DFT results

Formula, Symmetry, Theory, Volume per atom [Å³/atom], experimental value
W5MoNi2, P-4m2, PBEsol, 14, -
tetragonal Pt2NiPdGe2 (platinum nickel palladium germanide), "P-4m2, No. 115", PBEsol, 14, -
monoclinic Mg2Ni10As3P, "C2, No. 5", PBEsol, 13, -
Ba2PdAu6Si, R-3m, PBEsol, 23, -
cubic Cd3SbBr3, "Pm-3m, No. 221", mBEEF, 29, -
BaPt4B4, I4/m, PBEsol, 14, -
Ag5AuGe2, Amm2, PET-MAD-S 1.6 (machine-learned potential), 17, -
Zr4CuAu3AlGa3, R3m, r²SCAN, 20, -
monoclinic Ta4MoVC6 (tantalum molybdenum vanadium carbide), "C2/m, No. 12", PET-OMAD-S (machine-learned potential), 11, -
tetragonal NbRu3Ge2 (niobium ruthenium germanide), "P4/mmm, No. 123", r2SCAN+D3(BJ)+SOC, 14, -
W4Ta7Mo5, P-43m, optB88-vdW, 17, -
tetragonal Th4Cu3AgAs4O4, "I-42m, No. 121", MACE-MPA-0 (machine-learned potential), 17, -
V2IrC, P63/mmc, r²SCAN, 11, -
orthorhombic SrLa5Ag6 intermetallic, "Cmmm, No. 65", MACE-MPA-0 (machine-learned potential), 28, -
Cd3Zn2Se3TeS, Cm, PET-OMat-S (machine-learned potential), 28, -
Pt2CoNiAl6, Pm, r²SCAN, 15, -
tetragonal Cs2AlF5 (cesium aluminum fluoride), "P4/mmm, No. 123", PBEsol, 20, "Cs2AlF5 (Pmn21): volume 19.29 Å³/atom (295 K, diffraction)"
YZn2Al2, Fmmm, r²SCAN, 18, -
monoclinic Ba2CaPbSe4 (barium calcium lead selenide), "P2/m, No. 10", PBEsol, 31, -
cubic Al3InN4 (aluminum indium nitride), "Pm-3m, No. 221", HSE06, 10, -
RuOsPO5, C2/c, PBEsol, 11, -
monoclinic Fe4Te3SeS4, "Cm, No. 8", r²SCAN, 17, -
tetragonal CsRh2As2 (cesium rhodium arsenide), "I4/mmm, No. 139", PET-OMat-S (machine-learned potential), 25, -
orthorhombic LaThPt4Si4 (lanthanum thorium platinum silicide), "Cmmm, No. 65", HSE06, 18, -
orthorhombic Nb5Ru6Pd intermetallic, "Immm, No. 71", r²SCAN, 16, -
triclinic Ti2HfSnS8 (titanium hafnium tin sulfide), "P-1, No. 2", rev-vdW-DF2, 21, -
Y2Ni2Ga, Immm, PET-OMat-S (machine-learned potential), 19, -
monoclinic Cs2Ga2As2O, "C2/m, No. 12", SevenNet-l3i5 (machine-learned potential), 28, -
monoclinic TiHfZrTaSe8, "Cm, No. 8", r2SCAN+D3(BJ), 24, -
Sr2SnI6, C2/m, SevenNet-l3i5+D3(BJ) (machine-learned potential), 43, -
TaSn3SSe7, Pm, BEEF-vdW, 29, -
orthorhombic TaW2ReSe8 (tantalum tungsten rhenium selenide), "Pmm2, No. 25", r2SCAN+D3(BJ), 21, -